First-principles data

ZnCdSe2 (Cm) / GW (G₀W₀@r2SCAN) / calculated energy band gap: 2.08 eV [experimental value: ZnCdSe2 (alloy, F-43m): band gap 2.1 eV (experimental value quoted from Adachi's 2009 compilation)]
Cu2RhSc (I4/mmm) / r2SCAN / calculated energy band gap: 0.00 eV
La11Mn4Ge6 (C2/m) / r2SCAN / calculated energy band gap: 0.00 eV
Bi2La4N2Se (C2/m) / HSE06 / calculated energy band gap: 0.00 eV
UPb2Li2S6 (C2/m) / HSE06 / calculated energy band gap: 2.00 eV
C3H8MnN2O6 (Pna21) / HSE06 / calculated energy band gap: 5.04 eV
Cs3SiTe3 (C2/m) / HSE06 / calculated energy band gap: 2.50 eV
Tl3IBr2 (P-3m1) / HSE06 / calculated energy band gap: 2.64 eV
TlPO4·H2O (P-1) / HSE06 / calculated energy band gap: 3.56 eV
C10H18N8O14U (P-1) / r2SCAN+rVV10 / calculated energy band gap: 2.22 eV
NiEuSbH (P3m1) / r2SCAN / calculated energy band gap: 0.00 eV
Sc6PoO12 (R-3) / HSE06 / calculated energy band gap: 3.39 eV